First-principles data

- GeIrF6 (P-3): SevenNet-0 (machine-learned potential) (remark: doubtful: the cells may differ in a second way, such as a distortion that only some of them made, so their differences needn't come from the stated change) configurational energy (R-3 ordering taken as zero) 15.34 meV atom⁻¹
- K2NiF4-type VSr2O4: PBEsol DOS near E_F (about ±0.2 eV) 0.325 states/eV per atom, electron spin polarization in an energy window around E_F 82.56 %, largest on-site spin moment 0.740 μB
- tetragonal Hf-Zr-Rh compound Hf4ZrRh (P4/mmm): r²SCAN DOS near E_F (about ±0.2 eV) 0.927 states/eV per atom
- rhombohedral TaWMoN3 (tantalum tungsten molybdenum nitride) (R3): PBEsol formation energy per atom -0.75 eV per atom
- monoclinic Na2PbHfSe4 (sodium lead hafnium selenide) (P2/m): SCAN+rVV10 formation energy per atom -1.20 eV per atom
- trigonal ZrCo2NiSi5 (zirconium cobalt nickel silicide) (P3m1): MACE-MPA-0 (machine-learned potential) incompressibility 162 GPa
- rhombohedral C (R-3m), under uniaxial strain of -0.5% in the [0001] direction: vdW-DF3-opt1 volume per atom 8.8 Å³/atom; vs lab value: unstrained C (Fd-3m): volume = 5.67 Å³/atom (323 K, diffraction)
- TaNbSi2P2 (Pm), on the lattice of TaNbAs2P2: optB86b-vdW (remark: doubtful: a control may not isolate what it is meant to, or may not be quite as described) DOS near E_F (about ±0.4 eV) 0.474 states/eV per atom
- GaAlAs2 (P-4m2): AM05 volume per atom 22.9 Å³/atom
- tetragonal Fe-Co-Ni compound Fe3CoNi12 (P4/mmm): PBEsol (remark: without LO-TO splitting) highest optical phonon frequency at Γ 289 cm-1
- Ca2ZnIn2 (C2/m): SevenNet-l3i5 (machine-learned potential) volume per atom 27.3 Å³/atom
- monoclinic Hf4N3 (hafnium nitride) (C2/m), -3% biaxial strain in (001), no Poisson relaxation: AM05 DOS near E_F (about ±0.2 eV) 0.326 states/eV per atom
- trigonal TaW4MoC6 (tantalum tungsten molybdenum carbide) (P3m1): r²SCAN volume per atom 12.8 Å³/atom
- ZrCo6Si6 (P6/mmm), +1.12% shear strain between [1-100] and [0001]: r²SCAN DOS near E_F (about ±0.4 eV) 0.536 states/eV per atom, strain-induced change in total energy 0.614 meV atom⁻¹, τ 1.482 GPa
- monoclinic C8H20AsLiO4 (C2/c), external pressure of 12 GPa: r2SCAN+D3(BJ) (remark: doubtful: two programs disagree under rVV10) largest on-site spin moment 0.783 μB
- tetragonal ZrNi2Si2 (zirconium nickel silicide) (I4/mmm), [100]–[001] shear strain: +6.75%: r²SCAN mean distance to the closest neighbouring atom 2.344 Å, minimum first-shell coordination distance d_min of Si 2.221 Å, longest center-to-vertex distance in the Si coordination polyhedron 2.329 Å
- tetragonal W-Fe compound W4Fe (I4/m), keeping the Cr4Fe lattice: BLYP DOS near E_F (about ±0.2 eV) 0.749 states/eV per atom, electron spin polarization in an energy window around E_F 9.23 %, largest on-site spin moment 0.949 μB
- orthorhombic PbCuPt2O6 (lead copper platinum oxide) (Cmmm): WC DOS near E_F (about ±0.2 eV) 0.632 states/eV per atom, largest on-site spin moment 0.000 μB
- monoclinic Mn-Zn-Cd-In compound MnZnCd2In3 (C2/m): r²SCAN density 7.347 g/cc, mean distance to the closest neighbouring atom 3.002 Å, unit cell dimension a 10.30 Å, b-axis lattice constant 6.179 Å, length of lattice vector c 6.011 Å, conventional unit-cell parameter β 125.4 °
- AgSbO (Pnma): LAK DOS near E_F (about ±0.4 eV) 0.126 states/eV per atom
- rhombohedral Lu2CCl2 (R-3m), external pressure of 1 GPa: PET-MAD-S 1.6+D3(BJ) (machine-learned potential) volume per atom 19.5 Å³/atom
- orthorhombic ScBiO4 (scandium bismuth oxide) (Cmmm), external pressure of 4 GPa: HSE06 volume per atom 12.4 Å³/atom
- rhombohedral Ga3In2NSb4 (R3m): MACE-MPA-0 (machine-learned potential) wavenumber of the lowest-lying optical phonon at the Brillouin zone centre (negative if imaginary) -34.34 cm-1
- monoclinic AsOF (P21), under biaxial strain of -0.5% in the (010) plane: AK13 calculated minimum direct energy gap 5.322 eV
- tetragonal Zn2Pd2Co2ZrHf (P-4m2): SevenNet-l3i5 (machine-learned potential) (remark: without LO-TO splitting) highest optical phonon frequency at Γ 184 cm-1
- Mn2Ir (Fd-3m): PBEsol volume per atom 11.6 Å³/atom
- orthorhombic Pb2CdSnS4 (lead cadmium tin sulfide) (Cmmm): r²SCAN median optical transition energy E_med 3.349 eV
- CoPd2 (C2/m), spins ferromagnetic: AM05 net spin moment 0.87 Bohr magnetons per atom
- Ca2CoZnO2S2 (P3m1): PBEsol formation energy per atom -1.76 eV per atom
- monoclinic Rb4Te3Se (Pm): revTPSS electron effective mass 0.85 m0
- C26H16O2 (P21/c), +3% biaxial strain in the (010) plane: r2SCAN+D3(BJ)-ATM directionally averaged hole effective mass (harmonic mean) 2.307 m0, strain-induced change in total energy 0.745 meV atom⁻¹, direction-averaged in-plane stress σ_ip (positive for tension) 0.354 GPa
- orthorhombic Au-Zn compound AuZn2 (Immm): optB88-vdW (remark: doubtful: it relaxed to a cell whose proportions differ from the given one's by over 8%) shear sound speed (polycrystalline) 1.484 km/s, Debye temperature from elastic constants 201.9 K